[HSE06 hybrid DFT] Pb₂CaO₂Cl₂ in C2/m, monoclinic: average electron effective mass = 0.48 m_e
[SevenNet-l3i5+D3(BJ) (machine-learned potential)] TiO2 in P63/mmc: cell volume per atom = 25 Å³ per atom; vs measured: TiO2 (P42/mnm): volume = 10.40 Å³/atom (diffraction)